DFT results

Q: What does mTASK give for SrMg4O5 (space group C2/m)?
A: The hole effective mass (harmonic mean over directions) is 1.115 m0.

Task: estimate the DFT (r2SCAN) result for monoclinic Cs2AlVTe4 (space group C2, No. 5).
Answer: D_calc 4.202 g cm⁻³, average nearest-neighbor distance 2.977 Å, unit-cell edge length a 8.303 Å, b-axis length 13.54 Å, lattice parameter c 6.540 Å and lattice parameter β (conventional cell) 113.4 °

Q: What does DFT (r2SCAN) give for hexagonal IrRhZn4Si2 (space group P-6m2, No. 187)?
A: The V/N is 15 Å^3/atom.

Task: estimate the DFT-PBEsol result for rhombohedral ordered InP0.25Sb0.75 (space group R3m, No. 160).
Answer: C33 87.32 GPa, C44 19.50 GPa, polycrystalline Poisson's ratio ν (Hill average) 0.299, Vickers hardness predicted by an empirical model 3.259 GPa, aggregate compressional wave velocity VP 3.698 km/s and polycrystalline shear wave velocity 1.979 km/s

Task: estimate the hybrid DFT (HSE06) result for orthorhombic HfTi2N (space group Cmmm, No. 65).
Answer: polycrystalline shear wave velocity 3.701 km/s and ΘD (elastic) 497.4 K

Q: What does RPA@r2SCAN give for monoclinic CuInSO (space group C2/m, No. 12)?
A: The formation energy per atom is -0.9 eV per atom.

Task: estimate the DFT (LDA) result for antiperovskite Ca3SnO (space group Pm-3m).
Answer: formation energy per atom -1.9 eV per atom

Q: What does DFT (r2SCAN) give for Hf2Ni (space group I4/mcm)?
A: The lowest zone-center optical phonon frequency (negative if imaginary) is 92.41 1/cm.

Task: estimate the SCAN result for hexagonal AlIn2P3 (space group P6322, No. 182) (remark: doubtful: it includes the strain energy of another functional's geometry).
Answer: excess enthalpy over a mechanical mixture of P63/mmc AlP and P63/mmc InP 78.99 meV atom⁻¹

Task: estimate the r2SCAN+rVV10 result for orthorhombic PtNiGeSi (space group Pmc21, No. 26).
Answer: V/N 14 Å^3/atom

Q: What does DFT (r2SCAN) give for rhombohedral CsLi2As (space group R-3m, No. 166)?
A: The computed band gap is 0.9 eV.

Q: What does DFT (r2SCAN) give for WMnFeAl (space group F-43m) (+2% biaxial strain in the (001) plane)?
A: The lowest zone-center optical phonon frequency (negative if imaginary) is 174.7 1/cm.

Task: estimate the DFT-PBEsol result for AlInSi2O7 (space group C2).
Answer: polycrystalline shear wave velocity 3.971 km/s and ΘD (elastic) 600.9 K

Task: estimate the hybrid DFT (HSE06) result for trigonal ordered Cd0.25Zn0.75Se0.75Te0.25 (space group P3m1, No. 156).
Answer: computed band gap 1.4 eV

Task: estimate the hybrid DFT (HSE06) result for orthorhombic ordered In0.5Ga0.5P (space group Cmmm, No. 65) (remark: doubtful: it includes the strain energy of another functional's geometry).
Answer: excess enthalpy over a mechanical mixture of P42/mnm GaP and P42/mnm InP 16.85 meV atom⁻¹

Q: What does MACE-MPA-0+D3(BJ) (machine-learned potential) give for orthorhombic N (nitrogen) (space group C2221, No. 20)?
A: The lowest zone-center optical phonon frequency (negative if imaginary) is 39.57 1/cm.

Task: estimate the PET-MAD-S 1.6 (machine-learned potential) result for trigonal CsTlZrF6 (space group P312, No. 149).
Answer: V/N 24 Å^3/atom

Q: What does DFT (r2SCAN) give for NbWSiP (space group Imm2)?
A: The V/N is 15 Å^3/atom.

Task: estimate the SevenNet-l3i5 (machine-learned potential) result for PbSnS3 (space group C2/m) (on the lattice of BaSnS3).
Answer: lowest zone-center optical phonon frequency (negative if imaginary) -47.74 1/cm

Q: What does hybrid DFT (HSE06) give for rhombohedral CaLaS2 (space group R-3m, No. 166)?
A: The computed band gap is 0.0 eV.

Task: estimate the hybrid DFT (HSE06) result for wurtzite zinc telluride (at a pressure of 2 GPa).
Answer: computed band gap 2.4 eV
In experiments on ZnTe (P63mc), the band gap is 2.3 eV (nanostructure, micro-photoluminescence of single nanowires at room temperature).

Task: estimate the MACE-MPA-0 (machine-learned potential) result for Zr2Si (space group I4/mcm).
Answer: formation energy per atom -0.8 eV per atom
In experiments on it, the formation enthalpy is -50 kcal/mol, or -0.723 eV/atom (CuAl2 type, 298 K).

Q: What does DFT-PBEsol give for tetragonal VTaSi (space group P4/nmm, No. 129) (remark: without LO-TO splitting)?
A: The top zone-centre optical mode is 410 1/cm.

Q: What does MACE-MPA-0 (machine-learned potential) give for tetragonal Na2WOCl5 (space group I4mm, No. 107)?
A: The V/N is 30 Å^3/atom.

Q: What does LAK give for rhombohedral InAlO3 (space group R3m, No. 160) ((11-20) biaxial strain, ε = -2.4%)?
A: The computed band gap is 3.1 eV.

Task: estimate the r2SCAN+D3(BJ) result for tetragonal V2Se (space group P4/nmm, No. 129) (fixed Ta2Se cell).
Answer: density of states within about 0.2 eV of the Fermi energy 0.866 states/eV per atom

Q: What does hybrid DFT (HSE06) give for 1T-manganese diselenide (under biaxial strain of +2.25% in the (0001) plane, other dimensions fixed)?
A: The magnetization M is 1.0 Bohr magnetons per atom.
In experiments on MnSe2 (P-3m1), the saturation moment per atom is 1.3 μB (monolayer, film, approximate, MBE-grown on GaSe-seeded GaAs).

Q: What does DFT (r2SCAN) give for tetragonal Zr2NbC3 (space group I4/mmm, No. 139)?
A: The product of resistivity and electron mean free path along the c direction is 12.48 10⁻¹⁶ Ω m².

Q: What does DFT-PBEsol give for tetragonal ZrNi2P2 (space group I4/mmm, No. 139)?
A: The lowest zone-center optical phonon frequency (negative if imaginary) is 158.5 1/cm.

Task: estimate the hybrid DFT (HSE06) result for Pd2Ag2Ga (space group Fmmm).
Answer: computed band gap 0.0 eV

Q: What does DFT-PBEsol give for rhombohedral ZnAlBiS (space group R3m, No. 160)?
A: The bulk modulus K is 50 GPa.

Task: estimate the LDA+U result for Ba2CuAgO8 (space group P1) (remark: doubtful: it relaxed to a cell whose proportions differ from the given one's by over 8%).
Answer: excess enthalpy over a mechanical mixture of P-1 BaCuO4 and P-1 BaAgO4 4.775 meV atom⁻¹